| crystal | symmetry | case | functional | remark | result | experimental value |
|---|---|---|---|---|---|---|
| MgZn2S3 | Imm2 | Zn on S's site, site 4d at 0 0.17 0.26 | r²SCAN with HSE06 band edges | further charges may be stable | (+2/+1) thermodynamic transition level above the valence band edge 1.81 eV; (+2/+1) thermodynamic transition level below the conduction band edge 1.88 eV; (+1/0) thermodynamic transition level above the valence band edge 2.10 eV; (+1/0) thermodynamic transition level below the conduction band edge 1.59 eV; (0/−1) thermodynamic transition level above the valence band edge 3.20 eV; (0/−1) thermodynamic transition level below the conduction band edge 0.50 eV | - |
| Sr2SnGeTe4 | P2/m | (111) surface, ending in Sr2SnGeTe4 over Sr2SnGeTe4, from the bulk band edges | r²SCAN+rVV10 | - | IP 4.22 eV | - |
| β-NaFeO2-type magnesium silicon nitride | - | N antisite on the Si site | DFT-HSE06 | - | (+1/0) thermodynamic transition level above the valence band edge 1.86 eV; (+1/0) thermodynamic transition level below the conduction band edge 3.67 eV; (0/−1) thermodynamic transition level above the valence band edge 2.83 eV; (0/−1) thermodynamic transition level below the conduction band edge 2.70 eV | - |
| ZrCr₂ | No. 141 | (110) surface plane, outermost layer half a plane of Cr, subsurface Zr | DFT-r2SCAN | - | m_loc of the uppermost Cr sites 3.40 Bohr magnetons | - |
| γ-dicalcium germanate | - | H interstitial | DD-RSH-CAM | - | (+1/−1) thermodynamic transition level above the valence band edge 5.75 eV; (+1/−1) thermodynamic transition level below the conduction band edge 1.94 eV | - |
| Zr₃Cu₄Si₂ | No. 189 | (10-10) surface plane, outermost layer ZrCu₂, subsurface Cu | DFT-r2SCAN | - | vacuum work function 3.49 eV | - |
| C₄H₂N₅NaO | No. 14 | - | r²SCAN+rVV10 | - | volume per atom 13.3 Å3/atom | volume 13.81 Å³/atom (200 K, diffraction) |
| L12 FeNi₃ | - | Cu in dilute solid solution | DFT-r2SCAN | it replaces Fe | heat of solution ΔH_sol at the solubility limit -0.01 eV; ΔV -0.7 Å³ per solute atom | - |
| B-Ta2O5 | C2/c | Ga on Ta's site | DFT-HSE06 | further charges may be stable | free-to-bound emission linewidth at 300 K (electron capture in charge state -1) 0.82 eV | - |
| Bi₁₀Se₃ | No. 166 | (0001) surface plane, outermost layer Bi, subsurface Bi, Bi, Bi and Se | r²SCAN+rVV10 | - | average surface stress (f_xx + f_yy)/2 (positive in tension) 0.9 N/m | - |
| magnesium boronitride | No. 123 | C incorporated on the N sublattice, site 2g at 0 0 0.33, in the growth that favours it most | r²SCAN with HSE06 band edges | further charges may be stable | formation energy with the Fermi level at midgap 0.54 eV | - |
| dicobalt boride | No. 140 | Zn in dilute solid solution | DFT-r2SCAN | it replaces Co | heat of solution ΔH_sol at the solubility limit 0.83 eV; ΔV 2.2 Å³ per solute atom | - |